Simulation summary

According to HSE06+D3, C3H3N7O3 [P-1, triclinic] ((100)-plane biaxial strain: -1.6%) has a cell parameter a of 5.129 angstrom, a lattice constant b of 7.636 angstrom, a cell parameter along the c axis of 9.257 angstrom, a density ρ of 1.789 g/cc, a nearest-neighbor distance averaged over all atoms of 1.191 angstrom and a smallest first-neighbour distance of hydrogen of 1.025 angstrom.
At the HSE06 level, YAB (YAl3B4O12) shows a cell parameter a of 9.275 angstrom, a cell parameter along the c axis of 7.228 angstrom, a density ρ of 3.747 g/cc, a nearest-neighbor distance averaged over all atoms of 1.492 angstrom, a smallest first-neighbour distance of boron of 1.365 angstrom and a largest B–ligand distance in the first coordination shell of 1.380 angstrom. Experimentally, it has a = 9.287, c = 7.243 Å (X-ray powder diffraction) and a density of 3.72 g/cm³ (huntite type, single crystal).
At the r2SCAN level, Hf8Ni4As3P [Cm] (-0.75% biaxial strain in the (001) plane) shows a cell parameter a of 10.38 angstrom, a lattice constant b of 7.208 angstrom, a cell parameter along the c axis of 7.630 angstrom, a density ρ of 11.95 g/cc, a nearest-neighbor distance averaged over all atoms of 2.499 angstrom and a smallest first-neighbour distance of nickel of 2.300 angstrom.
According to HSE06, SrTa2O6 [C2/m] (+1.5% biaxial strain in the (100) plane) has a cell parameter a of 9.941 angstrom, a lattice constant b of 3.923 angstrom, a cell parameter along the c axis of 7.699 angstrom, a density ρ of 6.679 g/cc, a nearest-neighbor distance averaged over all atoms of 1.953 angstrom and a smallest first-neighbour distance of tantalum of 1.817 angstrom.
At the r2SCAN level, HfMoWN3 [Imm2, orthorhombic] shows a cell parameter a of 2.901 angstrom, a lattice constant b of 3.906 angstrom, a cell parameter along the c axis of 11.83 angstrom, a density ρ of 12.40 g/cc, a nearest-neighbor distance averaged over all atoms of 2.001 angstrom and a smallest first-neighbour distance of nitrogen of 1.953 angstrom.
At the r2SCAN level, ZrTa5B6 [C2/m] (+2% biaxial strain in the (001) plane) shows a cell parameter a of 11.09 angstrom, a lattice constant b of 3.340 angstrom, a cell parameter along the c axis of 9.244 angstrom, a density ρ of 11.49 g/cc, a nearest-neighbor distance averaged over all atoms of 2.299 angstrom and a smallest first-neighbour distance of tantalum of 2.264 angstrom.
At the HSE06 level, Fr4K2ICl5 [P-3m1, trigonal] (pressurized to 6 GPa) shows a cell parameter a of 4.390 angstrom, a cell parameter along the c axis of 24.19 angstrom, a density ρ of 5.242 g/cc, a nearest-neighbor distance averaged over all atoms of 3.191 angstrom, a smallest first-neighbour distance of francium of 3.306 angstrom and a largest Fr–ligand distance in the first coordination shell of 3.310 angstrom.
At the PBEsol level, NpSi3 [P4/mmm, tetragonal] ((001)-plane biaxial strain: +2.4%) shows a cell parameter a of 4.070 angstrom, a cell parameter along the c axis of 3.881 angstrom, a density ρ of 8.300 g/cc, a nearest-neighbor distance averaged over all atoms of 2.812 angstrom, a smallest first-neighbour distance of neptunium of 2.812 angstrom and a largest Np–ligand distance in the first coordination shell of 2.878 angstrom.
According to HSE06+D3, HfPt2S2Se4 [P3m1, trigonal] ((0001)-plane biaxial strain: -2.4%) has a cell parameter a of 3.573 angstrom, a cell parameter along the c axis of 17.56 angstrom, a density ρ of 8.117 g/cc, a nearest-neighbor distance averaged over all atoms of 2.480 angstrom, a smallest first-neighbour distance of platinum of 2.392 angstrom and a largest Pt–ligand distance in the first coordination shell of 2.472 angstrom.
At the PBEsol level, CeAuGe [P63mc] (-1.6% biaxial strain in the (11-20) plane) shows a cell parameter a of 4.364 angstrom, a cell parameter along the c axis of 7.656 angstrom, a density ρ of 10.62 g/cc, a nearest-neighbor distance averaged over all atoms of 2.715 angstrom, a smallest first-neighbour distance of gold of 2.545 angstrom and a largest Au–ligand distance in the first coordination shell of 2.571 angstrom. As measured, unstrained CeAuGe (P63mc) has a = 4.457, c = 7.852 Å (15 K, neutron powder diffraction).
At the HSE06 level, wurtzite zinc telluride ((11-20)-plane biaxial strain: -1.5%) shows a cell parameter a of 4.298 angstrom, a cell parameter along the c axis of 7.021 angstrom, a density ρ of 5.632 g/cc, a nearest-neighbor distance averaged over all atoms of 2.637 angstrom, a smallest first-neighbour distance of tellurium of 2.637 angstrom and a largest Te–ligand distance in the first coordination shell of 2.650 angstrom. In experiments on unstrained ZnTe (F-43m), the density is 5.51 g/cm³ (300 K). In experiments on unstrained ZnTe (wurtzite, P63mc), a = 4.31, c = 7.09 Å (298 K).
At the r²SCAN+D3(BJ) level, NbW3Se7Te [P3m1, trigonal] (+3% axial strain in the [1-100] direction) shows a cell parameter a of 3.424 angstrom, a cell parameter along the c axis of 26.29 angstrom, a density ρ of 8.412 g/cc, a nearest-neighbor distance averaged over all atoms of 2.561 angstrom, a smallest first-neighbour distance of niobium of 2.554 angstrom and a largest Nb–ligand distance in the first coordination shell of 2.784 angstrom.
At the HSE06+D3 level, C10H8BCl2N2 [P-1, triclinic] (pressurized to 2 GPa) shows a cell parameter a of 6.613 angstrom, a lattice constant b of 8.418 angstrom, a cell parameter along the c axis of 8.978 angstrom, a density ρ of 1.730 g/cc, a nearest-neighbor distance averaged over all atoms of 1.216 angstrom and a smallest first-neighbour distance of nitrogen of 1.345 angstrom. Measurements on C10H8BCl2N2 (P-1) find a = 6.899, b = 8.749, c = 9.278 Å (100 K, X-ray diffraction, on the paper's own axes).
At the r2SCAN level, CdHg4Se2Te3 [C2/m, monoclinic] (pressurized to 3 GPa) shows a cell parameter a of 13.75 angstrom, a lattice constant b of 4.115 angstrom, a cell parameter along the c axis of 10.20 angstrom, a density ρ of 9.524 g/cc, a nearest-neighbor distance averaged over all atoms of 2.870 angstrom and a smallest first-neighbour distance of cadmium of 2.885 angstrom.
At the PBEsol level, UFeSe3 [Cmcm, orthorhombic] shows a cell parameter a of 3.813 angstrom, a lattice constant b of 10.61 angstrom, a cell parameter along the c axis of 9.030 angstrom, a density ρ of 9.652 g/cc and a nearest-neighbor distance averaged over all atoms of 2.501 angstrom.
At the r2SCAN level, Ce2CoIr3B4C2 [C222, orthorhombic] shows a cell parameter a of 5.354 angstrom, a lattice constant b of 10.29 angstrom, a cell parameter along the c axis of 5.357 angstrom, a density ρ of 11.06 g/cc and a nearest-neighbor distance averaged over all atoms of 1.922 angstrom.
According to PBEsol, a two-dimensional (2D) nanosheet of thallium(I) fluoride has a cell parameter a of 5.202 angstrom, a lattice constant b of 5.207 angstrom, a nearest-neighbor distance averaged over all atoms of 2.435 angstrom and a thickness between the outermost atoms of 3.141 angstrom.
According to PBEsol, CoNi5 [Cmmm] has a cell parameter a of 3.460 angstrom, a lattice constant b of 10.39 angstrom, a cell parameter along the c axis of 3.466 angstrom, a density ρ of 9.394 g/cc and a nearest-neighbor distance averaged over all atoms of 2.438 angstrom.
According to PBEsol, Co2Pt2Ni3Al7 [P4/mmm, tetragonal] ((001)-plane biaxial strain: +2%) has a cell parameter a of 2.908 angstrom, a cell parameter along the c axis of 20.54 angstrom, a density ρ of 8.343 g/cc, a nearest-neighbor distance averaged over all atoms of 2.500 angstrom, a smallest first-neighbour distance of cobalt of 2.457 angstrom and a largest Co–ligand distance in the first coordination shell of 2.487 angstrom.
According to HSE06, Cs2Cu2Cd2Se3S [Cm, monoclinic] has a cell parameter a of 14.66 angstrom, a lattice constant b of 6.766 angstrom, a cell parameter along the c axis of 6.098 angstrom, a density ρ of 4.870 g/cc, a nearest-neighbor distance averaged over all atoms of 2.588 angstrom and a β (conventional cell) of 90.15 degrees.
At the r2SCAN level, Mg2Hf2SbAs [Cmcm] (-0.5% biaxial strain in the (001) plane) shows a cell parameter a of 5.961 angstrom, a lattice constant b of 14.35 angstrom, a cell parameter along the c axis of 5.999 angstrom, a density ρ of 7.794 g/cc, a nearest-neighbor distance averaged over all atoms of 2.807 angstrom and a smallest first-neighbour distance of magnesium of 2.761 angstrom.
At the r2SCAN level, Mg2Cd2HgTe5 [Cm, monoclinic] ((001)-plane biaxial strain: -1%) shows a cell parameter a of 15.11 angstrom, a lattice constant b of 4.577 angstrom, a cell parameter along the c axis of 11.32 angstrom, a density ρ of 5.372 g/cc, a nearest-neighbor distance averaged over all atoms of 2.801 angstrom and a smallest first-neighbour distance of cadmium of 2.827 angstrom.
At the r²SCAN+D3(BJ) level, TiMoSe4 [Cm, monoclinic] shows a cell parameter a of 12.77 angstrom, a lattice constant b of 3.364 angstrom, a cell parameter along the c axis of 5.913 angstrom, a density ρ of 6.091 g/cc, a nearest-neighbor distance averaged over all atoms of 2.528 angstrom and a β (conventional cell) of 99.40 degrees.
According to r2SCAN, RhCu11 [C2/m, monoclinic] has a cell parameter a of 8.469 angstrom, a lattice constant b of 7.694 angstrom, a cell parameter along the c axis of 4.382 angstrom, a density ρ of 9.501 g/cc, a nearest-neighbor distance averaged over all atoms of 2.514 angstrom and a β (conventional cell) of 101.0 degrees.
According to r2SCAN, Ta2Zn [Fmmm, orthorhombic] has a cell parameter a of 3.564 angstrom, a lattice constant b of 4.315 angstrom, a cell parameter along the c axis of 13.14 angstrom, a density ρ of 14.05 g/cc, a nearest-neighbor distance averaged over all atoms of 2.788 angstrom and a smallest first-neighbour distance of tantalum of 2.788 angstrom.
At the r2SCAN level, Ba2CoAuN [P4/mmm, tetragonal] ((001)-plane biaxial strain: +0.5%) shows a cell parameter a of 5.776 angstrom, a cell parameter along the c axis of 3.533 angstrom, a density ρ of 7.672 g/cc, a nearest-neighbor distance averaged over all atoms of 2.539 angstrom, a smallest first-neighbour distance of nitrogen of 1.767 angstrom and a largest N–ligand distance in the first coordination shell of 1.767 angstrom.
At the r2SCAN level, CuPtCo2O4 [P2/c] (at 2 GPa) shows a cell parameter a of 6.064 angstrom, a lattice constant b of 5.612 angstrom, a cell parameter along the c axis of 4.863 angstrom, a density ρ of 9.172 g/cc, a nearest-neighbor distance averaged over all atoms of 1.901 angstrom and a smallest first-neighbour distance of copper of 1.918 angstrom.
At the r2SCAN level, Ti6Al3C2N [P6322, hexagonal] ((0001)-plane biaxial strain: -0.75%) shows a cell parameter a of 5.225 angstrom, a cell parameter along the c axis of 13.66 angstrom, a density ρ of 4.176 g/cc, a nearest-neighbor distance averaged over all atoms of 2.275 angstrom, a smallest first-neighbour distance of aluminum of 2.849 angstrom and a largest Al–ligand distance in the first coordination shell of 3.018 angstrom.
At the HSE06 level, Ba3CaAg4Se2Te2F4 [I4mm, tetragonal] ((001)-plane biaxial strain: +0.8%) shows a cell parameter a of 6.253 angstrom, a cell parameter along the c axis of 18.94 angstrom, a density ρ of 6.156 g/cc, a nearest-neighbor distance averaged over all atoms of 2.636 angstrom, a smallest first-neighbour distance of silver of 2.775 angstrom and a largest Ag–ligand distance in the first coordination shell of 3.184 angstrom.
At the HSE06+D3 level, C2N4O4S3 [C2/c, monoclinic] (pressurized to 4.5 GPa) shows a cell parameter a of 12.96 angstrom, a lattice constant b of 7.999 angstrom, a cell parameter along the c axis of 7.849 angstrom, a density ρ of 2.418 g/cc, a nearest-neighbor distance averaged over all atoms of 1.368 angstrom and a smallest first-neighbour distance of oxygen of 1.217 angstrom. Experiment gives C2N4O4S3 (C2/c) b = 8.436 Å (single crystal, 293 K, single-crystal X-ray diffraction, on the paper's own axes).
According to HSE06+D3, C5H4F2OS2 [C2/c, monoclinic] has a cell parameter a of 13.93 angstrom, a lattice constant b of 7.795 angstrom, a cell parameter along the c axis of 7.317 angstrom, a density ρ of 1.641 g/cc, a nearest-neighbor distance averaged over all atoms of 1.281 angstrom and a β (conventional cell) of 111.8 degrees.
According to HSE06, In2Ga3P4As [Cm] has a cell parameter a of 13.29 angstrom, a lattice constant b of 3.998 angstrom, a cell parameter along the c axis of 9.844 angstrom, a density ρ of 4.641 g/cc, a nearest-neighbor distance averaged over all atoms of 2.416 angstrom and a β (conventional cell) of 119.3 degrees.